First-principles data

When a neutral Ge-on-C antisite in SnGeCSi5 [P1] (32-atom cell, from the pure elements) is calculated with PET-OMAD-S (machine-learned potential), the defect formation enthalpy ΔHf is -1.3 eV. We ran GGA-PBE on rhombohedral La2AlGaO6 (lanthanum aluminum gallium oxide) [R-3] (remark: doubtful) and found that its harmonic mean of the directional hole effective masses is 1.652 mₑ. When Na2SrGeS4 [I-42m] is calculated with PET-OMAD-S (machine-learned potential), the maximum phonon frequency at Γ (simulation cell) is 367.7 cm-1. When monoclinic NaAg2Al3O6 (sodium silver aluminum oxide) [C2/m] is calculated with GGA-PBEsol, the formation enthalpy is -2.1 eV per atom. We ran SevenNet-l3i5 (machine-learned potential) on monoclinic InGaAl2O6 (indium gallium aluminum oxide) [Cm] and found that its volume per atom is 11 Å³ per atom. We ran WC on cubic GaB3P4 [P-43m] and found that its formation enthalpy is -0.2 eV per atom. When the (110) surface of diamond-cubic Ge [Fd-3m] (6.0 Å film, hydrogen-capped) is calculated with RPBE, the ionization energy is 4.6 eV. We ran MACE-MPA-0 (machine-learned potential) on Pb2Si2Ge3C [Fmm2] and found that its bulk modulus B is 51 GPa. When monoclinic CdZn4Te3Se2 [Cm] is calculated with PET-OMat-S (machine-learned potential), the volume per atom is 28 Å³ per atom. When orthorhombic In4AlB3Sb4As4 [Imm2] is calculated with GGA-PBE, the mean nearest-neighbour (NN) distance of boron for a coordination number of 4 is 2.314 Å. When the (11-20) surface of trigonal PdNiSi (palladium nickel silicide) [P3m1] (5.9 Å film) is calculated with GGA-PBEsol, the surface energy γ is 1.7 J/m2. When the neutral point defect V_O (next to 1 Ti and 2 Zr) in monoclinic zirconium titanate (ZrTiO4) [P2/c] (36-atom cell) is calculated with HSE, the computed largest gap near EF is 3.422 eV and the computed ε(lowest unoccupied) − ε(highest occupied) is 0.856 eV. When undoped ZrTiO4 (alloy, Pbcn) is measured, the band gap is 3.65 eV (diffuse reflectance at room temperature). When the (100) surface of monoclinic LiAg3Cl4 (lithium silver chloride) [C2/m] (19.1 Å film) is calculated with GGA-PBE, the EA is 4.4 eV. We ran PBE+D3(BJ) on the neutral point defect V_As in zinc-blende indium arsenide [F-43m] (32-atom cell) and found that its computed ε(lowest unoccupied) − ε(highest occupied) is 0.000 eV. When rhombohedral Sc2Al5InO12 (scandium aluminum indium oxide) [R3] is calculated with MACE-MPA-0 (machine-learned potential), the bulk modulus B is 187 GPa. We ran GGA-PBE on orthorhombic LiC (lithium carbide) [Immm] (under -1.5% of biaxial strain in the (100) plane) and found that its a is 3.644 Å, its lattice parameter b is 4.757 Å and its lattice parameter c is 5.286 Å. In experiments on LiC (Immm), a = 3.656, b = 4.834, c = 5.442 Å (single crystal, powder X-ray diffraction, on the paper's own axes). We ran GGA-PBEsol on the neutral point defect Al_i in monoclinic Ga2AlP2As [Cm] (36-atom cell, from the pure elements) and found that its defect formation enthalpy ΔHf is 3.4 eV. When orthorhombic CsKAg2TiTe4 [Pma2] is calculated with SCAN (remark: doubtful: it includes the strain energy of another functional's geometry), the ΔE_mix vs. P42/mcm Cs2Ag2TiTe4 and P42/mcm K2Ag2TiTe4 is 5.408 meV per atom. When the (11-20) surface of rhombohedral InAlSb2 (indium aluminum antimonide) [R3m] (4.5 Å film) is calculated with PET-OMat-S (machine-learned potential), the surface energy γ is 0.4 J/m2. When the (11-20) surface of trigonal In2AlSb3 (indium aluminum antimonide) [P3m1] (6.8 Å film) is calculated with HSE06@PBE, the EA is 4.4 eV. When the (101) surface of tetragonal Mg-Ni compound Mg2Ni [I4/mcm] (7.9 Å film) is calculated with DFT-LDA, the average distance from each atom to its closest neighbor is 2.463 Å, the height difference between the highest and lowest nuclei in the film is 6.560 Å and the min. internuclear distance is 2.316 Å. We ran WC on the point defect Zn_Al (site 3 of 5) in trigonal GaAl5P3As3 [P3m1] (1 in 20) (remark: doubtful) and found that its total spin magnetic moment of the cell is 0.319 Bohr magnetons and its maximum site-projected spin moment is 0.029 Bohr magnetons. We ran PET-OMat-S (machine-learned potential) on the (110) surface of NaFeF3 [Cmcm] (12.1 Å film) and found that its surface energy γ is 0.6 J/m2. When a 2D form of rhombohedral antimony telluride (Sb2Te3) [R-3m] (2 layers) is calculated with PBE+D3(BJ), the ionization energy is 4.7 eV. We ran r²SCAN on TiSnO4 [I-4m2] and found that its bulk modulus B is 187 GPa. We ran GGA-PBE on the (001) surface of wolframite-type manganese molybdate (9.9 Å film) (remark: not the ground state) and found that its EA is 4.8 eV. When the (110) surface of tetragonal YScAs2 (yttrium scandium arsenide) [P4/mmm] (11.2 Å film) is calculated with GGA-PBEsol, the work function Φ is 4.2 eV. We ran GGA-PBE on a neutral Br-on-P antisite in Hg2PBr [R3m] (28-atom cell) and found that its average nearest-neighbor outward relaxation at the defect site is 0.269 Å and its max. displacement of host atoms is 0.711 Å. When the point defect Br_Te (next to 3 Sb and 3 Te) in rhombohedral GST124 (GeSb2Te4) [R-3m] (1 in 16) is calculated with GGA-PBEsol, the substitution energy is -0.3 eV. When the (010) surface of TiW3 [Cmmm] (4.5 Å film) is calculated with GGA-PBEsol, the density of states within about 0.2 eV of the Fermi energy is 1.439 states/eV per atom. We ran GGA-PBEsol on the (100) surface of TiNiGe2 [Pmn21] (7.7 Å film) and found that its surface energy γ is 1.3 J/m2. When triclinic InAl2Ga3N6 (indium aluminum gallium nitride) [P1] is calculated with PET-MAD-S 1.6+D3(BJ) (machine-learned potential), the formation enthalpy is -0.9 eV per atom.